Calculated properties

With rVV10, we obtain for C6H6GaIO2 (P-1) (remark: without LO-TO splitting) a highest zone-center phonon frequency of 3207 cm⁻¹.

Calculations on Ag3Mn3VS8 (R-3m) with PET-OMat-S (machine-learned potential) (remark: without LO-TO splitting) yield a highest zone-center phonon frequency of 292 cm⁻¹.

Calculations on Hf3NbCN3 (Amm2) with HSE06 (remark: without LO-TO splitting) yield a highest zone-center phonon frequency of 671 cm⁻¹.

With SevenNet-l3i5 (machine-learned potential), we obtain for SrMg2Ta2O8 (R3m) (remark: without LO-TO splitting) a highest zone-center phonon frequency of 1026 cm⁻¹.

With PET-MAD-S 1.6 (machine-learned potential), we obtain for Ge4SSe2Te (P4mm) (remark: without LO-TO splitting) a highest zone-center phonon frequency of 260 cm⁻¹.

Calculations on Sr4Sb2S (I4/mmm) with PET-MAD-S 1.6 (machine-learned potential) (remark: without LO-TO splitting) yield a highest zone-center phonon frequency of 348 cm⁻¹.

With PBEsol, we obtain for BaCd2P2 (P-3m1) (remark: without LO-TO splitting) a highest zone-center phonon frequency of 258 cm⁻¹. Experimentally, it has a highest zone-centre phonon of 262 cm⁻¹ (powder, Raman).

Calculations on C3H20N4S10 (Fmm2) (at 1 GPa) with MACE-MPA-0+D3(BJ) (machine-learned potential) (remark: without LO-TO splitting) yield a highest zone-center phonon frequency of 3110 cm⁻¹.

Calculations on RePd5Sn (P4/mmm) with PET-OMat-S (machine-learned potential) (remark: without LO-TO splitting) yield a highest zone-center phonon frequency of 222 cm⁻¹.

With optPBE-vdW, we obtain for Al5PtPd2 (I4/mmm) (remark: without LO-TO splitting) a highest zone-center phonon frequency of 339 cm⁻¹.

Calculations on CaPt2ZnSn (P4/nmm) with PET-OMat-S (machine-learned potential) (remark: without LO-TO splitting) yield a highest zone-center phonon frequency of 203 cm⁻¹.

With PBEsol, we obtain for Sr5PbSe6 (P-31m) (remark: without LO-TO splitting) a highest zone-center phonon frequency of 174 cm⁻¹.